1. indium monotelluride (space group P6_3/mmc): HSE06@PBE calculated band gap 0.71 eV [measured: InTe (P63/mmc): band gap 2.1 eV (film, 1 layer, scanning tunnelling spectroscopy)]
2. Ag5Ge2 (space group R-3m): RPBE calculated band gap 0.00 eV
3. NbTaO5 (space group Pm): LDA calculated band gap 1.75 eV
4. W2SSe3 (space group Pmn2_1): GFN1-xTB (tight binding) calculated band gap 1.41 eV